MACE-MPA-0 (machine-learned potential) run on VNi8 [I4/mmm] finished: C44 = 131.2 GPa, isotropic Poisson ratio (VRH) = 0.307, longitudinal wave speed c_L in a polycrystal = 6.237 km/s, shear sound speed (polycrystalline) = 3.292 km/s, elastic-constant Debye temperature T_D = 491.8 K
PBEsol run on Al3GaP4 [Amm2] finished: average high-frequency dielectric constant = 8.565, orientationally averaged refractive index in the long-wavelength limit = 2.927
HSE06 run on CuCoP [F-43m] (remark: doubtful: a missing or small moment may come from starting with too little spin, or none) finished: E_f = 0.1 eV per atom
LDA run on ordered Sr0.5Ca0.5Cd [Amm2] (remark: doubtful: it relaxed to a cell whose proportions differ from the given one's by over 8%) finished: mean atomic volume = 28 A^3/atom
WC run on Mg4LaZn [P4/mmm] (remark: doubtful) finished: DOS near E_F (about ±0.2 eV) = 0.514 states/eV per atom
LDA+SOC run on Sn2Ge7Si3 [P3m1], +4.5% shear strain between [1-100] and [11-20] finished: calculated energy gap = 0.0 eV
MACE-MPA-0 (machine-learned potential) run on LiCd2GaO4 [I-42m] finished: K_0 = 78 GPa
PBEsol run on LiNbO2 [P63/mmc], +2% biaxial strain in the (10-10) plane, other dimensions held (remark: without LO-TO splitting) finished: ω_max(Γ) = 683 cm-1
HLE17 run on BaCa2Sb2 [P-3m1] finished: hole effective mass (harmonic mean over directions) = 0.739 mₑ
HISS run on NiZrF6 [R-3] (remark: doubtful) finished: conduction-band effective mass = 1.70 mₑ
HISS run on CdYZn4 [P6/mmm], at the lattice parameters of MgYZn4 finished: DOS near E_F (about ±0.2 eV) = 0.373 states/eV per atom
PBEsol run on LaScPd2Ga2 [P-3m1] finished: electron-phonon resistivity at 300 K = 44 uOhm cm
r2SCAN+SOC run on Ga3P2Sb [Cm] finished: mean atomic volume = 23 A^3/atom
r²SCAN run on Ba3Sc4O9 [R-3] finished: wavenumber of the lowest-lying optical phonon at the Brillouin zone centre (negative if imaginary) = 60.95 cm-1, average high-frequency dielectric constant = 4.325, orientationally averaged refractive index in the long-wavelength limit = 2.080, signed birefringence (n_ε − n_ω) = 0.056
r²SCAN run on AlBAs2 [P-4m2] (remark: without LO-TO splitting) finished: ω_max(Γ) = 612 cm-1
WC run on BiSbO3 [Pna2_1], +3% strain applied along the [100] axis finished: calculated energy gap = 2.3 eV
rev-vdW-DF2 run on TiNbMn2 [P4/mmm] finished: mean atomic volume = 14 A^3/atom
optPBE-vdW run on CuZnSb [Cmcm], on the lattice of CuZnBi finished: DOS near E_F (about ±0.2 eV) = 0.320 states/eV per atom
HSE06 run on ordered Mg0.5Zn0.5S0.5Se0.5 [P6_3mc] finished: calculated minimum vertical band gap = 3.110 eV
r²SCAN run on LaCuAl2Ga [I4mm], +1.5% equibiaxial strain in (001) finished: wavenumber of the lowest-lying optical phonon at the Brillouin zone centre (negative if imaginary) = 104.7 cm-1
HSE06 run on Rb2MnI5Br [I4mm] finished: DOS near E_F (about ±0.2 eV) = 0.160 states/eV per atom, spin polarization near E_F = 58.10 %, largest atomic spin magnetic moment = 3.933 Bohr magnetons
SevenNet-l3i5 (machine-learned potential) run on Ga6P2AsSb3 [P3m1] finished: mean atomic volume = 25 A^3/atom
HSE06 run on LaAg2Si2 [I4/mmm] finished: mean atomic volume = 20 A^3/atom [lab value: volume = 19.63 Å³/atom (diffraction)]
MS2 run on SrLaPTe [R3m] finished: calculated energy gap = 1.1 eV
SevenNet-l3i5 (machine-learned potential) run on Mg4NiZn3 [P4/mmm] (remark: doubtful: it relaxed to a cell whose proportions differ from the given one's by over 8%) finished: E_f = -0.1 eV per atom
HISS run on CsBe4P3 [P4/mmm], at p = 8 GPa finished: calculated energy gap = 1.5 eV
rVV10 run on CdGe2SeTe2 [P3m1] (remark: without LO-TO splitting) finished: ω_max(Γ) = 165 cm-1
PET-MAD-S 1.6 (machine-learned potential) run on LiAlS2 [R-3m] finished: mean atomic volume = 16 A^3/atom
r²SCAN run on ordered In0.5Ga0.25Al0.25Sb [Pmm2] finished: ρ = 5.263 g/cm3, average nearest-neighbour interatomic distance = 2.735 Å, a-axis lattice constant = 4.495 Å, lattice constant b = 4.500 Å, unit-cell parameter c = 12.69 Å, Sb-site bond length averaged over the 4 nearest neighbours = 2.753 Å
AM05 run on PbAg2SiS3Se [P1] finished: conduction-band effective mass = 0.51 mₑ
PBEsol run on K2GaScO4 [P2/m] (remark: doubtful) finished: hole effective mass (harmonic mean over directions) = 1.028 mₑ
PBEsol run on V3In [Pm-3n], at p = 6 GPa finished: mean atomic volume = 14 A^3/atom